Relaxed structures from a DFT study of interstitial Ag in As2Se3 (C2/m)

They can include metastable forms and reference structures, such as a clean host or a free molecule. Learned potentials proposed many of the starting structures, and made any amorphous part.

A periodic cell (AgAs20Se30, charge +1), relaxed in r2SCAN+rVV10 with forces of up to 0.10 eV/Å left:
51
Lattice="-0.8078 0 9.4708 6.8407 -9.333 0.0162 6.8407 9.333 0.0162" pbc="T T T"
Ag 6.844 -3.73 0.049
Se 4.906 -5.637 0.349
Se 4.908 -1.824 0.348
Se 11.888 0.045 0.331
Se 5.046 1.824 0.314
Se 5.132 5.599 0.325
As 2.58 -1.852 1.334
As 9.556 0.026 1.331
As 2.712 1.844 1.312
As 9.734 -3.734 1.37
As 9.418 3.718 1.352
Se 7.073 -7.423 2.707
Se 7.07 -0.046 2.703
Se 6.992 3.709 2.744
Se 6.997 7.493 2.747
Se 7.087 -3.732 2.833
Se 3.36 -3.735 3.181
Se 10.341 -1.864 3.226
Se 3.385 -0.023 3.201
Se 10.229 1.89 3.221
Se 3.499 3.727 3.209
As 8.105 -5.625 4.112
As 8.105 -1.843 4.111
As 1.143 0.033 4.063
As 7.98 1.832 4.069
As 7.976 5.599 4.085
As 4.769 -5.619 5.405
As 4.771 -1.848 5.403
As 11.737 0.035 5.445
As 4.899 1.832 5.434
As 4.898 5.6 5.419
Se 9.514 -3.732 6.324
Se 2.532 -1.861 6.277
Se 9.491 -0.024 6.301
Se 2.649 1.892 6.282
Se 9.371 3.726 6.296
Se 5.779 -3.732 6.699
Se 5.806 -7.423 6.801
Se 5.806 -0.046 6.805
Se 5.88 3.708 6.761
Se 5.881 7.491 6.757
As 3.15 -3.737 8.129
As 3.452 3.715 8.148
As 10.296 -1.85 8.165
As 3.319 0.023 8.169
As 10.161 1.842 8.184
Se 7.965 -5.642 9.146
Se 7.969 -1.825 9.149
Se 0.985 0.041 9.171
Se 7.827 1.822 9.187
Se 7.745 5.597 9.181

A periodic cell (AgAs20Se30, charge +3), relaxed in r2SCAN+rVV10 with forces of up to 0.18 eV/Å left:
51
Lattice="-0.8078 0 9.4708 6.8407 -9.333 0.0162 6.8407 9.333 0.0162" pbc="T T T"
Se 4.615 -1.844 0.227
Se 4.998 -5.454 0.307
Se 4.982 1.742 0.317
Se 12.031 0.117 0.356
Se 5.184 5.538 0.353
Ag 6.968 -1.761 0.95
As 9.723 -3.751 1.322
As 2.36 -1.888 1.348
As 9.76 -0.011 1.314
As 2.646 1.845 1.297
As 9.503 3.717 1.345
Se 7.053 -7.403 2.698
Se 7.065 3.621 2.717
Se 6.89 7.452 2.803
Se 7.036 -3.677 2.918
Se 7.019 -0.053 3.02
Se 3.325 -3.726 3.142
Se 3.318 -0.06 3.107
Se 3.475 3.681 3.196
Se 10.343 -1.899 3.344
Se 10.346 1.851 3.279
As 8.087 -5.633 4.094
As 1.117 0.021 4.057
As 8.117 1.889 4.147
As 7.948 5.564 4.074
As 8.126 -1.895 4.296
As 4.9 -5.54 5.436
As 4.808 -1.861 5.429
As 11.769 0.075 5.396
As 4.893 1.816 5.446
As 4.974 5.539 5.408
Se 2.526 -1.849 6.214
Se 2.612 1.932 6.262
Se 9.454 3.704 6.283
Se 9.62 -3.715 6.41
Se 9.603 -0.007 6.415
Se 5.979 7.463 6.701
Se 5.867 -7.373 6.785
Se 5.877 3.635 6.811
Se 5.721 -3.66 6.872
Se 5.696 -0.05 6.895
As 3.189 -3.785 8.132
As 10.597 -1.861 8.105
As 3.162 0.054 8.101
As 10.267 1.921 8.194
As 3.442 3.702 8.208
Se 8.199 -1.875 9.085
Se 7.943 -5.542 9.19
Se 0.855 0.03 9.174
Se 7.952 1.758 9.219
Se 7.71 5.434 9.205

A periodic cell (AgAs20Se30, charge -1), relaxed in r2SCAN+rVV10:
51
Lattice="-0.8078 0 9.4708 6.8407 -9.333 0.0162 6.8407 9.333 0.0162" pbc="T T T"
Se 5.121 -1.904 0.074
Se 4.993 -5.557 0.165
Se 11.896 0.103 0.246
Se 4.997 1.767 0.307
Se 4.96 5.421 0.289
As 9.503 3.721 1.247
As 2.664 1.861 1.28
As 9.62 -3.676 1.385
As 2.71 -1.946 1.426
As 9.659 -0.075 1.374
Se 6.863 -3.749 2.66
Se 10.902 -1.88 2.679
Se 7.149 -0.113 2.713
Se 7.098 -7.519 2.799
Se 7.16 3.616 2.803
Se 7.381 7.456 2.784
Se 3.624 -3.784 3.238
Se 3.378 3.833 3.19
Se 3.633 0.004 3.278
Se 10.395 1.777 3.357
As 7.946 -5.643 4.057
As 7.37 -2.015 4.222
As 8.122 1.775 4.157
As 8.157 5.493 4.242
As 1.461 -0.016 4.282
Ag 9.854 -2.83 4.736
As 4.56 -5.629 5.189
As 4.701 -1.798 5.238
As 5.502 5.704 5.25
As 4.733 1.92 5.321
As 11.731 0.008 5.419
Se 2.462 1.92 6.123
Se 2.391 -1.854 6.206
Se 9.221 3.695 6.193
Se 9.461 -0.14 6.284
Se 5.751 -7.454 6.668
Se 5.475 -3.759 6.696
Se 5.696 0.075 6.672
Se 8.808 -3.756 6.804
Se 5.709 3.805 6.767
Se 5.992 7.45 6.804
As 3.308 -3.692 8.05
As 10.077 -1.959 8.091
As 3.2 3.77 8.103
As 3.339 -0.022 8.232
As 10.176 1.839 8.191
Se 7.796 -5.73 9.24
Se 7.901 -1.725 9.183
Se 7.85 1.926 9.167
Se 1.015 -0.078 9.29
Se 7.732 5.601 9.407

A periodic cell (AgAs20Se30, charge -3), relaxed in r2SCAN+rVV10:
51
Lattice="-0.8078 0 9.4708 6.8407 -9.333 0.0162 6.8407 9.333 0.0162" pbc="T T T"
Se 5.081 5.567 0.247
Se 5.012 -5.559 0.338
Se 4.963 -1.878 0.292
Se 11.901 0.035 0.426
Se 4.998 1.778 0.353
As 9.559 0.005 1.161
As 9.713 -3.605 1.344
As 2.715 1.851 1.302
As 9.507 3.895 1.317
As 2.652 -2.025 1.364
Se 7.277 -3.66 2.721
Se 6.896 3.761 2.67
Se 7.055 -0.026 2.759
Se 6.956 7.446 2.78
Se 7.145 -7.442 2.898
Se 3.308 -3.772 3.047
Se 10.158 1.954 3.055
Se 10.418 -1.798 3.206
Se 3.456 -0.098 3.235
Se 3.638 3.715 3.185
As 7.97 1.92 4
As 8.187 -1.819 4.08
As 1.265 -0.045 4.139
As 8.327 -5.63 4.2
As 7.374 5.556 4.272
Ag 5.464 -4.227 4.462
As 4.798 -6.561 5.221
As 5.051 5.594 5.219
As 4.804 1.892 5.355
As 4.864 -1.693 5.549
As 11.942 0.317 5.569
Se 9.658 -0.005 6.249
Se 2.511 1.913 6.177
Se 2.576 -1.902 6.283
Se 9.594 3.584 6.278
Se 9.164 -3.696 6.546
Se 5.776 3.72 6.66
Se 5.782 0.198 6.851
Se 5.877 7.174 6.853
Se 5.803 -3.422 6.976
Se 6.079 -7.473 7.174
As 3.436 -3.736 8.012
As 10.312 -1.955 7.974
As 3.199 3.886 8.048
As 3.297 -0.012 8.304
As 10.268 1.888 8.277
Se 7.907 1.77 9.027
Se 7.772 5.635 9.131
Se 7.887 -1.866 9.236
Se 0.979 0.077 9.205
Se 7.849 -5.575 9.288

A periodic cell (AgAs20Se30, charge -2, net moment 1 μB), relaxed in r2SCAN+rVV10 with forces of up to 0.11 eV/Å left:
51
Lattice="-0.8078 0 9.4708 6.8407 -9.333 0.0162 6.8407 9.333 0.0162" pbc="T T T"
Se 5.105 -1.923 0.061
Se 5 -5.557 0.158
Se 4.996 5.435 0.236
Se 11.894 0.141 0.251
Se 5.019 1.735 0.261
As 2.667 1.84 1.259
As 9.502 3.747 1.28
As 9.652 -3.664 1.404
As 9.636 -0.074 1.367
As 2.699 -1.971 1.471
Se 6.969 -3.762 2.597
Se 10.888 -1.868 2.682
Se 7.089 -0.062 2.692
Se 7.15 -7.494 2.811
Se 7.191 3.652 2.861
Se 7.384 7.467 2.874
Se 3.742 -3.75 3.215
Se 3.452 3.827 3.178
Se 3.667 0.01 3.299
Se 10.364 1.786 3.34
As 8.022 -5.608 4.041
As 7.285 -1.975 4.181
As 8.105 1.797 4.17
As 1.511 -0.009 4.337
As 8.169 5.569 4.408
Ag 9.852 -2.828 4.743
As 4.51 -5.64 5.131
As 4.695 -1.867 5.071
As 4.751 1.897 5.302
As 5.578 5.668 5.293
As 11.664 -0.031 5.441
Se 2.495 1.911 6.135
Se 2.272 -1.887 6.227
Se 9.19 3.687 6.174
Se 9.396 -0.131 6.295
Se 5.472 -3.769 6.605
Se 5.666 0.041 6.61
Se 5.701 -7.477 6.655
Se 8.81 -3.768 6.807
Se 5.769 3.755 6.783
Se 5.886 7.463 6.871
As 3.319 -3.675 8.001
As 10.042 -1.973 8.081
As 3.22 3.769 8.109
As 3.341 -0.048 8.199
As 10.173 1.856 8.213
Se 7.8 -5.773 9.237
Se 7.859 -1.738 9.238
Se 7.829 1.958 9.211
Se 1.008 -0.076 9.294
Se 7.746 5.62 9.418

A periodic cell (AgAs20Se30, net moment 1 μB), relaxed in r2SCAN+rVV10:
51
Lattice="-0.8078 0 9.4708 6.8407 -9.333 0.0162 6.8407 9.333 0.0162" pbc="T T T"
Se 5.081 -5.526 0.249
Se 4.918 -1.775 0.263
Se 11.949 0.047 0.333
Se 5.024 5.514 0.314
Se 4.944 1.859 0.352
As 2.586 -1.908 1.277
As 9.621 -0.013 1.26
As 9.606 3.783 1.283
As 9.447 -3.777 1.427
As 2.66 1.81 1.376
Se 7.007 -3.371 2.439
Se 7.055 0.181 2.679
Se 7.055 3.76 2.725
Se 7.035 7.403 2.729
Se 7.114 -7.567 2.929
Se 3.435 -3.667 3.122
Se 3.456 -0.043 3.119
Se 3.534 3.707 3.178
Se 10.262 -1.845 3.259
Se 10.416 1.864 3.366
As 7.955 -1.744 3.951
As 1.27 -0.142 4.132
As 8.052 5.596 4.081
As 7.702 1.945 4.228
As 8.375 -6.073 4.449
Ag 6.439 -4.365 4.755
As 4.496 -6.071 5.053
As 5.178 1.946 5.276
As 11.6 -0.143 5.37
As 4.82 5.595 5.424
As 4.913 -1.743 5.549
Se 2.458 1.866 6.135
Se 2.607 -1.843 6.242
Se 9.335 3.709 6.318
Se 9.436 -3.668 6.38
Se 9.413 -0.044 6.383
Se 5.754 -7.568 6.574
Se 5.814 0.179 6.824
Se 5.818 3.761 6.78
Se 5.835 7.403 6.774
Se 5.859 -3.37 7.064
As 3.421 -3.778 8.076
As 10.209 1.807 8.126
As 10.281 -1.912 8.227
As 3.245 -0.015 8.242
As 3.263 3.781 8.22
Se 7.951 -1.776 9.238
Se 0.92 0.043 9.166
Se 7.925 1.857 9.151
Se 7.842 5.513 9.191
Se 7.788 -5.529 9.252

A periodic cell (AgAs20Se30, charge +2, net moment 1 μB), relaxed in r2SCAN+rVV10 with forces of up to 0.18 eV/Å left:
51
Lattice="-0.8078 0 9.4708 6.8407 -9.333 0.0162 6.8407 9.333 0.0162" pbc="T T T"
Se 5.008 -5.481 0.31
Se 4.623 -1.866 0.252
Se 4.981 1.734 0.323
Se 12.033 0.076 0.353
Se 5.183 5.522 0.35
Ag 6.985 -1.729 0.968
As 9.726 -3.753 1.31
As 9.761 -0.005 1.29
As 2.647 1.854 1.31
As 9.507 3.73 1.331
As 2.378 -1.87 1.364
Se 7.048 -7.402 2.735
Se 7.076 3.635 2.732
Se 6.903 7.459 2.829
Se 7.055 -3.674 2.922
Se 7.017 -0.049 3.045
Se 3.334 -0.04 3.133
Se 3.341 -3.712 3.151
Se 3.486 3.703 3.218
Se 10.363 -1.884 3.349
Se 10.362 1.87 3.272
As 8.098 -5.63 4.11
As 1.137 0.019 4.084
As 7.973 5.569 4.092
As 8.139 1.896 4.153
As 8.154 -1.895 4.301
As 4.88 -5.543 5.425
As 4.778 -1.868 5.422
As 11.728 0.064 5.361
As 4.87 1.807 5.44
As 4.941 5.541 5.379
Se 2.505 -1.87 6.224
Se 2.591 1.912 6.272
Se 9.445 3.689 6.289
Se 9.6 -3.729 6.398
Se 9.579 -0.02 6.405
Se 5.957 7.462 6.673
Se 5.858 -7.385 6.752
Se 5.869 3.632 6.78
Se 5.713 -3.666 6.857
Se 5.699 -0.063 6.869
As 3.19 -3.791 8.141
As 10.584 -1.877 8.091
As 3.165 0.04 8.122
As 10.281 1.911 8.186
As 3.438 3.692 8.197
Se 8.193 -1.871 9.062
Se 7.943 -5.527 9.188
Se 0.859 0.056 9.176
Se 7.958 1.777 9.197
Se 7.711 5.479 9.206

A periodic cell (AgAs20Se30, charge +1), relaxed in r2SCAN+rVV10 with forces of up to 0.12 eV/Å left:
51
Lattice="-0.8078 0 9.4708 6.8407 -9.333 0.0162 6.8407 9.333 0.0162" pbc="T T T"
Se 5.119 -5.622 0.238
Se 5.118 -1.843 0.237
Se 4.971 1.887 0.339
Se 4.947 5.601 0.295
Se 11.811 -0.019 0.353
As 9.362 -3.732 1.23
As 2.815 -1.869 1.264
As 9.491 0.024 1.331
As 2.651 1.844 1.316
As 9.655 3.738 1.278
Se 6.968 -3.733 2.611
Se 7.003 -7.518 2.746
Se 7.002 0.05 2.743
Se 7.252 3.74 2.73
Se 7.253 7.463 2.73
Ag 5.273 5.602 3.046
Se 3.654 -3.735 3.178
Se 10.127 -1.833 3.197
Se 3.465 0.069 3.225
Se 10.304 1.798 3.241
Se 3.287 3.697 3.181
As 7.879 -5.583 4.034
As 7.88 -1.885 4.034
As 1.244 0.024 4.121
As 8.082 1.84 4.134
As 8.328 5.6 4.146
As 4.843 -5.62 5.375
As 4.843 -1.844 5.375
As 11.655 -0.02 5.421
As 4.816 1.886 5.407
As 4.88 5.6 5.645
Se 9.419 -3.734 6.29
Se 2.617 -1.867 6.273
Se 9.42 -0.012 6.302
Se 2.58 1.881 6.286
Se 9.456 3.735 6.288
Se 5.809 -3.733 6.726
Se 5.796 -7.505 6.75
Se 5.798 0.037 6.752
Se 5.8 3.697 6.899
Se 5.8 7.504 6.898
As 3.421 -3.735 8.133
As 10.103 -1.845 8.192
As 3.356 0.018 8.167
As 10.197 1.849 8.184
As 3.263 3.71 8.179
Se 7.771 -5.628 9.146
Se 7.77 -1.842 9.145
Se 1.031 -0.068 9.162
Se 7.871 1.933 9.178
Se 7.935 5.6 9.218

A periodic cell (AgAs20Se30, charge -1), relaxed in r2SCAN+rVV10 with forces of up to 0.15 eV/Å left:
51
Lattice="-0.8078 0 9.4708 6.8407 -9.333 0.0162 6.8407 9.333 0.0162" pbc="T T T"
Se 11.9 0.082 0.312
Se 5.134 5.666 0.342
Se 4.995 -5.573 0.393
Se 5.046 -1.861 0.472
Se 5.092 1.93 0.509
As 9.647 -3.684 1.312
As 2.693 -1.817 1.286
As 9.619 0.059 1.325
As 9.427 3.805 1.385
As 2.63 1.891 1.451
Se 6.876 7.461 2.35
Se 6.971 -7.111 2.554
Se 7.113 -3.47 2.587
Se 6.966 3.582 2.56
Se 7.101 0.022 2.692
Se 3.303 -3.684 3.169
Se 3.331 -0.139 3.249
Se 10.359 -1.791 3.295
Se 10.249 1.966 3.252
Se 3.393 3.756 3.26
As 7.9 -5.394 3.941
As 7.845 5.875 3.92
As 7.936 1.939 4.007
As 8.055 -1.764 4.069
As 1.303 -0.994 4.31
Ag 0.629 1.339 4.965
As 11.55 0.035 5.383
As 4.98 1.875 5.444
As 4.828 5.605 5.396
As 4.839 -5.497 5.485
As 4.986 -1.81 5.574
Se 9.437 3.847 6.333
Se 9.485 -3.739 6.367
Se 9.381 0.027 6.369
Se 2.769 1.891 6.423
Se 2.786 -1.768 6.521
Se 5.925 3.75 6.724
Se 5.806 7.523 6.683
Se 5.74 -7.367 6.825
Se 5.992 0.089 6.816
Se 5.92 -3.718 6.855
As 10.247 -1.836 8.151
As 10.102 1.964 8.213
As 3.406 -3.739 8.286
As 3.474 0.077 8.327
As 3.493 3.744 8.289
Se 1.099 0.075 9.118
Se 7.894 5.613 9.109
Se 7.998 -5.551 9.22
Se 7.954 -1.835 9.197
Se 7.852 1.857 9.195

A periodic cell (AgAs20Se30, charge -2, net moment 1 μB), relaxed in r2SCAN+rVV10 with forces of up to 0.17 eV/Å left:
51
Lattice="-0.8078 0 9.4708 6.8407 -9.333 0.0162 6.8407 9.333 0.0162" pbc="T T T"
Se 5.128 -5.554 0.205
Se 5.06 -1.775 0.333
Se 11.911 -0.011 0.349
Se 4.975 1.875 0.3
Se 4.979 5.667 0.3
As 2.74 -1.822 1.245
As 9.591 0.04 1.257
As 9.694 3.776 1.318
As 9.583 -3.767 1.431
As 2.728 1.971 1.405
Se 6.895 -7.742 2.521
Se 6.892 -3.356 2.526
Se 7.121 0.205 2.781
Se 3.906 3.769 2.764
Se 7.274 3.769 2.776
Se 7.109 7.336 2.77
Se 3.625 -3.666 3.258
Se 10.262 -1.892 3.288
Se 3.405 0.101 3.262
Se 10.477 1.884 3.274
As 6.879 -5.546 3.703
As 7.963 -1.763 4.027
As 1.105 -0.02 3.996
As 8.22 1.942 4.159
As 8.207 5.604 4.153
Ag 9.179 -5.558 4.723
As 4.742 -5.556 5.012
As 4.855 -1.802 5.376
As 11.699 0.021 5.394
As 4.714 1.9 5.514
As 4.708 5.647 5.51
Se 2.604 -1.84 6.238
Se 9.45 0.057 6.252
Se 9.306 -3.606 6.439
Se 2.467 1.818 6.416
Se 5.754 -7.358 6.589
Se 5.749 -3.748 6.589
Se 9.098 3.773 6.579
Se 5.82 0.056 6.8
Se 5.825 7.489 6.79
Se 5.657 3.77 6.858
As 3.35 -3.797 7.994
As 10.2 2.021 8.006
As 3.216 3.77 8.197
As 10.233 -1.75 8.281
As 3.386 -0.037 8.264
Se 7.779 -5.559 9.237
Se 7.892 -1.7 9.17
Se 1.04 -0.086 9.153
Se 7.933 1.935 9.259
Se 7.926 5.609 9.254

A periodic cell (AgAs20Se30, net moment 1 μB), relaxed in r2SCAN+rVV10 with forces of up to 0.10 eV/Å left:
51
Lattice="-0.8078 0 9.4708 6.8407 -9.333 0.0162 6.8407 9.333 0.0162" pbc="T T T"
Se 11.905 0.08 0.322
Se 5.011 -5.578 0.359
Se 5.118 5.673 0.36
Se 5.064 -1.846 0.455
Se 5.064 1.927 0.485
As 9.629 -3.665 1.337
As 2.712 -1.844 1.283
As 9.62 0.047 1.33
As 9.521 3.779 1.342
As 2.606 1.922 1.432
Se 6.941 7.366 2.396
Se 6.969 -7.098 2.555
Se 7.093 -3.457 2.594
Se 6.989 3.62 2.59
Se 7.103 0.064 2.706
Se 3.314 -3.712 3.178
Se 3.347 -0.094 3.25
Se 10.347 -1.786 3.291
Se 10.29 1.961 3.262
Se 3.393 3.778 3.26
As 7.905 -5.366 3.947
As 7.834 5.641 3.869
As 8.005 1.924 4.042
As 8.055 -1.75 4.069
As 1.353 -0.922 4.284
Ag 0.638 1.381 4.95
As 11.563 0.03 5.398
As 4.962 1.891 5.447
As 4.84 5.607 5.417
As 4.835 -5.508 5.456
As 4.925 -1.805 5.518
Se 9.444 3.851 6.344
Se 9.485 -3.733 6.382
Se 9.378 0.029 6.367
Se 2.759 1.913 6.431
Se 2.721 -1.787 6.487
Se 5.805 7.522 6.712
Se 5.734 -7.373 6.824
Se 5.882 -3.683 6.817
Se 5.939 0.054 6.798
Se 5.908 3.758 6.756
As 10.257 -1.843 8.181
As 10.095 1.92 8.182
As 3.428 -3.73 8.26
As 3.451 0.091 8.344
As 3.462 3.761 8.284
Se 7.921 5.616 9.131
Se 7.965 -5.538 9.225
Se 7.945 -1.821 9.213
Se 1.081 0.077 9.159
Se 7.845 1.86 9.191

A periodic cell (AgAs20Se30, charge +1), relaxed in r2SCAN+rVV10:
51
Lattice="-0.8078 0 9.4708 6.8407 -9.333 0.0162 6.8407 9.333 0.0162" pbc="T T T"
Se 4.968 1.869 0.232
Se 5.142 -5.575 0.315
Se 5.037 -1.799 0.282
Se 11.979 -0.039 0.328
Se 5.025 5.528 0.278
As 9.539 -3.719 1.301
As 2.708 -1.887 1.283
As 9.641 -0.03 1.28
As 2.639 1.86 1.32
As 9.652 3.751 1.274
Se 7.109 3.769 2.546
Se 7.112 -0.042 2.553
Se 7.115 -7.474 2.749
Se 7.111 -3.698 2.729
Se 7.109 7.423 2.709
Se 3.493 -3.757 3.155
Se 10.338 -1.85 3.16
Se 3.47 -0.003 3.156
Se 10.332 1.861 3.176
Se 3.464 3.725 3.155
As 8.025 1.864 3.796
As 8.094 5.573 4.044
As 8.092 -5.581 4.103
As 8.106 -1.852 4.058
As 1.248 -0.034 4.073
As 4.837 -1.893 5.325
As 4.596 1.865 5.32
As 4.834 5.618 5.323
As 5.055 -5.623 5.425
As 11.889 0.014 5.446
Se 9.446 -3.662 6.207
Se 2.613 -1.942 6.209
Se 2.419 1.858 6.248
Se 9.635 -0.028 6.274
Se 9.643 3.761 6.275
Ag 7.638 1.878 6.387
Se 5.925 -3.685 6.712
Se 5.663 0.007 6.736
Se 5.656 3.726 6.742
Se 5.911 7.407 6.721
Se 5.962 -7.473 6.851
As 3.427 -3.718 8.131
As 10.252 -1.883 8.152
As 3.247 -0.007 8.185
As 10.386 1.859 8.234
As 3.24 3.722 8.194
Se 7.93 -1.85 9.117
Se 7.967 1.866 9.146
Se 7.949 5.574 9.113
Se 7.779 -5.583 9.227
Se 0.945 -0.035 9.206

A periodic cell (AgAs20Se30, net moment 1 μB), relaxed in r2SCAN+rVV10 with forces of up to 0.13 eV/Å left:
51
Lattice="-0.8078 0 9.4708 6.8407 -9.333 0.0162 6.8407 9.333 0.0162" pbc="T T T"
Se 5.024 -5.64 0.337
Se 11.837 0.009 0.346
Se 5.045 5.648 0.343
Se 5.107 -1.875 0.379
Se 5.121 1.875 0.386
As 9.57 -3.751 1.337
As 2.77 -1.893 1.315
As 2.773 1.9 1.302
As 9.55 3.745 1.337
As 9.518 -0.007 1.364
Se 7.045 -7.271 2.518
Se 7.045 7.279 2.537
Se 7.075 -3.723 2.724
Se 7.071 -0.012 2.745
Se 7.071 3.723 2.735
Se 3.445 -3.723 3.203
Se 10.267 -1.869 3.245
Se 3.328 0.005 3.239
Se 10.252 1.868 3.242
Se 3.457 3.722 3.201
As 1.003 0.007 3.693
As 8.013 -5.611 4.02
As 8.007 5.609 4.038
As 8.007 -1.875 4.088
As 7.993 1.858 4.088
As 4.873 -5.57 5.412
As 11.481 0.005 5.442
As 4.898 5.578 5.419
As 5.024 -1.838 5.47
As 5.067 1.835 5.489
Se 9.508 -3.797 6.309
Se 2.775 -1.894 6.312
Ag 0.835 0.061 6.269
Se 2.812 1.92 6.316
Se 9.481 3.801 6.299
Se 9.3 -0.003 6.355
Se 5.929 -3.766 6.745
Se 5.705 -7.462 6.816
Se 5.956 3.775 6.763
Se 5.73 7.488 6.799
Se 5.961 -0.014 6.871
As 3.403 -3.753 8.164
As 10.13 -1.872 8.231
As 10.114 1.874 8.247
As 3.442 3.756 8.174
As 3.52 0.002 8.279
Se 7.959 -5.611 9.123
Se 1.117 0.001 9.142
Se 7.934 5.62 9.133
Se 7.831 -1.888 9.235
Se 7.813 1.876 9.25

A periodic cell (AgAs20Se30, net moment 1 μB), relaxed in r2SCAN+rVV10:
51
Lattice="-0.8078 0 9.4708 6.8407 -9.333 0.0162 6.8407 9.333 0.0162" pbc="T T T"
Se 11.885 -0.063 0.252
Se 4.97 1.869 0.321
Se 5.085 -5.645 0.352
Se 5.039 -1.83 0.359
Se 4.897 5.577 0.363
As 9.523 -0.061 1.236
As 9.453 -3.687 1.303
As 2.703 -1.916 1.303
As 2.66 1.942 1.279
As 9.627 3.706 1.337
Se 6.988 -7.398 2.633
Se 7.028 7.392 2.57
Se 7.093 0.018 2.716
Se 7.108 3.705 2.713
Se 6.969 -3.71 2.783
Se 10.229 -1.909 3.141
Se 3.365 3.727 3.138
Se 3.423 -3.719 3.194
Se 3.397 -0.008 3.164
Se 10.365 1.876 3.224
As 1.103 -0.009 3.805
As 7.993 5.588 4.013
As 7.979 -5.585 4.069
As 8 -1.858 4.06
As 8.107 1.844 4.071
As 11.656 0.379 5.248
As 4.839 -5.399 5.392
As 4.852 1.768 5.365
As 4.882 5.524 5.412
As 4.962 -1.799 5.451
Se 9.432 -3.803 6.221
Se 2.704 -1.944 6.313
Ag 0.368 -0.495 6.312
Se 9.549 0.011 6.271
Se 2.591 1.83 6.253
Se 9.455 3.794 6.312
Se 5.818 -7.287 6.681
Se 5.799 3.606 6.668
Se 5.897 -3.653 6.79
Se 5.876 0.029 6.798
Se 5.834 6.851 7.179
As 10.187 1.857 8.143
As 3.259 3.688 8.087
As 3.416 -3.748 8.227
As 10.278 -1.929 8.158
As 3.368 -0.013 8.224
Se 7.815 -5.637 9.081
Se 1.013 -0.04 9.086
Se 7.896 1.878 9.118
Se 7.803 -1.841 9.181
Se 7.943 5.533 9.209

A periodic cell (AgAs20Se30, charge -3), relaxed in r2SCAN+rVV10 with forces of up to 0.11 eV/Å left:
51
Lattice="-0.8078 0 9.4708 6.8407 -9.333 0.0162 6.8407 9.333 0.0162" pbc="T T T"
Se 5.052 1.892 0.126
Se 5.047 -5.607 0.243
Se 11.823 0.018 0.183
Se 4.974 5.697 0.213
Se 5.044 -1.946 0.414
As 2.548 1.892 1.344
As 2.749 -1.762 1.445
As 9.542 -3.575 1.462
As 9.484 3.542 1.642
As 9.604 -0.015 1.667
Se 7.215 -7.336 2.589
Se 7.17 3.697 2.788
Se 7.179 -3.673 2.908
Se 7.219 -0.005 2.922
Se 10.739 -1.819 2.982
Se 3.652 0.087 3.048
Se 7.27 7.538 2.958
Se 10.596 1.853 3.063
Se 3.58 -3.758 3.202
Se 3.557 3.73 3.282
As 8.084 -5.624 4.083
As 8.303 5.695 4.311
As 1.596 -0.123 4.352
As 7.822 1.885 4.376
As 8.183 -1.875 4.543
As 4.496 5.535 5.137
As 5.418 1.895 5.236
As 5.764 -1.882 5.254
As 11.319 0.09 5.299
As 4.682 -5.533 5.39
Se 2.724 -1.746 5.816
Se 9.177 -3.768 6.204
Se 9.075 0.064 6.28
Se 9.299 3.807 6.267
Se 2.476 1.849 6.395
Se 5.834 3.895 6.55
Se 5.621 -7.483 6.61
Se 5.348 7.539 6.614
Se 5.891 -3.759 6.785
Se 5.881 0.045 6.856
Ag 0.897 -1.992 7.46
As 3.297 0.225 7.928
As 3.229 3.655 8.177
As 9.973 -1.834 8.276
As 10.022 1.928 8.307
As 3.258 -3.722 8.473
Se 7.837 -5.592 9.17
Se 7.767 1.93 9.31
Se 7.703 -1.903 9.395
Se 0.895 0.042 9.376
Se 7.763 5.626 9.373

A periodic cell (AgAs20Se30, charge -3), relaxed in r2SCAN+rVV10 with forces of up to 0.11 eV/Å left:
51
Lattice="-0.8078 0 9.4708 6.8407 -9.333 0.0162 6.8407 9.333 0.0162" pbc="T T T"
Se 5.025 -5.506 0.138
Se 5.187 -1.926 0.081
Se 5.057 5.456 0.217
Se 11.842 0.16 0.29
Se 5.057 1.684 0.26
As 2.662 1.757 1.217
As 9.192 3.741 1.337
As 9.701 -3.713 1.4
As 2.611 -1.897 1.409
As 9.601 -0.101 1.374
Se 7.12 -3.839 2.516
Se 10.859 -1.866 2.67
Se 7.024 -0.108 2.685
Se 7.065 3.527 2.689
Se 7.172 -7.441 2.783
Se 7.359 7.535 2.886
Se 3.543 3.8 3.137
Se 3.932 -3.733 3.258
Se 3.669 0.003 3.255
Se 10.267 1.764 3.378
As 8.118 -5.605 4.026
As 7.202 -2.052 4.133
As 7.976 1.764 4.088
As 1.514 0.007 4.338
Ag 9.858 -2.845 4.741
As 8.176 5.782 4.654
As 4.684 -2.078 4.816
As 4.501 -5.657 5.125
As 5.663 5.747 5.346
As 4.878 1.928 5.39
As 11.564 -0.031 5.458
Se 2.584 1.932 6.095
Se 2.084 -1.905 6.195
Se 9.183 3.701 6.218
Se 9.302 -0.106 6.339
Se 5.492 -3.841 6.58
Se 5.684 -7.529 6.682
Se 8.834 -3.766 6.823
Se 5.79 0.171 6.789
Se 5.832 3.802 6.791
Se 5.734 7.543 6.952
As 3.409 -3.742 8.062
As 9.993 -1.92 8.088
As 3.652 -0.046 8.135
As 3.253 3.797 8.101
As 10.187 1.939 8.253
Se 7.853 -5.791 9.2
Se 7.794 2.008 9.211
Se 7.798 -1.757 9.256
Se 0.993 -0.134 9.318
Se 7.67 5.626 9.395
